formula, space group, case, functional, remark, ionization energy [eV], experiment
Sn2S3Se, Pm, "sheet, 2 layers", rev-vdW-DF2, doubtful, 6.8, -
tetragonal LaLiSb2(100) slab, P4/nmm, 6.5 Å thick, DFT-PBEsol, -, 3.3, -
α-GeTe(11-20) slab, R3m, 6.2 Å thick, RPBE, -, 4.5, -
monoclinic Al2Ga2GeO8(001) slab, C2/m, 22.9 Å thick, DFT-PBE, -, 6.7, -
monoclinic ordered In0.25Ga0.75Se, Cm, "2D slab, 1-layer slab", HSE06@PBE, doubtful, 6.4, -
monoclinic GeSiN2O(001) slab, P2_1, 19.2 Å thick, WC, -, 6.4, -
monoclinic BiSb3Se2Te4, Cm, "2D slab, 1-layer slab", PBEsol+D3(BJ), -, 5.0, -
orthorhombic ordered Sn0.5Ge0.5O2(100) slab, Cmmm, 12.9 Å thick, HSE06@PBE, -, 9.3, -
orthorhombic SnCd2O4(010) slab, Pbam, 14.9 Å thick, DFT-PBEsol, -, 5.9, -
hexagonal K3P(0001) slab, P6_3/mmc, 5.1 Å thick, DFT-r2SCAN, -, 2.0, -
NaCl-type BaTe(110) slab, -, 9.8 Å thick, DFT-PBE, -, 3.6, "BaTe (cubic, Fm-3m): ionisation energy 4.8 eV (298 K, photoelectric threshold)"
rhombohedral BiSbSeTe2, R3m, "2D slab, 2-layer", r²SCAN+D3(BJ), doubtful, 5.2, -
orthorhombic ordered Ge0.25Si0.75(110) slab, Pmma, "4.1 Å slab, dangling bonds saturated with H", DFT (LDA), -, 5.9, -
ordered Sc0.5In0.5N, -, "thin (110)-oriented layer, thickness ≈ 9 Å, indexed as {100} in the underlying cubic cell, Al substituted for the outermost Sc", DFT-PBE, -, 4.3, -
rhombohedral GaAsP2Se6, R3, "2D slab, 1-layer slab", optB88-vdW, -, 5.5, -
monoclinic Ge2BiSb3Te8, Cm, "2D slab, 1-layer slab", optB88-vdW, doubtful, 4.7, -
monoclinic NbTaO5(010) slab, Cm, 3.9 Å thick, PBE0@PBE, -, 8.3, -
InAlAsSb, R3m, "(11-20) surface, 6.6 Å film", DFT-PBEsol, -, 4.9, -
ilmenite SnCdO3(0001) slab, -, 10.0 Å thick, vdW-DF2, -, 6.6, -
hexagonal GeO2(0001) slab, -, 5.7 Å thick, DFT-PBEsol, -, 8.1, -
ilmenite NbLiO3(10-11) slab, -, 17.3 Å thick, HSE06@PBE, -, 8.6, -
monoclinic PtSnS4, C2/m, "2D slab, 1-layer slab", DFT-PBEsol, -, 6.2, -
cubic InP(110) slab, F-43m, 16.9 Å thick, HSE06@PBE, -, 5.6, "ionisation energy 5.69 eV ((110) face, photoelectric threshold)"
Al2TeSe, -, sheet, DFT-PBEsol, doubtful, 5.2, -
monoclinic ordered Sb2Se1.5Te1.5, Pm, "2D slab, 3-layer", PBE+D3(BJ), doubtful, 5.2, -
tetragonal Al2InP3(100) slab, I-4m2, 7.9 Å thick, rVV10, -, 5.6, -
tetragonal SiO2(110) slab, I-4, 12.5 Å thick, HSE06@PBE, -, 9.5, SiO2 (amorphous): ionisation energy 9.4 eV
orthorhombic LaSO(110) slab, Cmce, 10.7 Å thick, DFT (LDA), -, 3.6, -
monoclinic ordered Hf0.5Zr0.5S2, P2/m, "2D slab, 1-layer slab", HSE06@PBE, -, 6.9, -
monoclinic ordered Hg0.25Zn0.75S(010) slab, Cm, 7.9 Å thick, HSE06@PBE, -, 6.8, -
orthorhombic ordered W0.5Mo0.5Te2, Pmma, "2D slab, 3-layer", DFT-r2SCAN, -, 4.8, -
BaHfSbBi, R3m, "(11-20) surface, 8.8 Å film", DFT-PBE, -, 3.5, -